Compound & Symmetry & System & Theory & Remark & Theoretical band gap E_g [eV] & measured \\
\hline
InGa4N5 & I-4m2, no. 119 & - & HSE06 & - & 2.2 & In0.20Ga0.80N (alloy, P63mc): band gap = 2.4 eV (film, 298 K, n-type, corrected for Fermi energy using interpolated electron mass, resonant Raman scattering) \\
GaBN2 & R3m & at 10 GPa & HSE06@PBE & - & 4.1 & - \\
Al8P4Sb3As & R3m, no. 160 & -3% biaxial strain in the (0001) plane & PBEsol & doubtful: the gap is so narrow that the bands may be crossed or inverted & 0.1 & - \\
Ta2Se5 & Cmmm & at 2 GPa & LDA & - & 0.0 & - \\
Pb2SSe & P4/mmm, no. 123 & -2% uniaxial strain along [001] & LAK & - & 1.0 & unstrained PbS0.5Se0.5 (alloy, Fm-3m): band gap = 0.33 eV (300 K) \\
PdAl2Sn2 & P-3m1, no. 164 & - & LDA & - & 0.0 & - \\
silver gallium sulfide (AgGaS2) & Pmn2_1, no. 31 & - & r²SCAN & doubtful: the gap is so narrow that the bands may be crossed or inverted & 0.1 & AgGaS2 (phase not stated): band gap = 2.7 eV (single crystal, approximate) \\
Hf3Zr2N5 & Immm, no. 71 & -4.5% uniaxial strain along [010], other dimensions held & PBEsol & - & 0.0 & - \\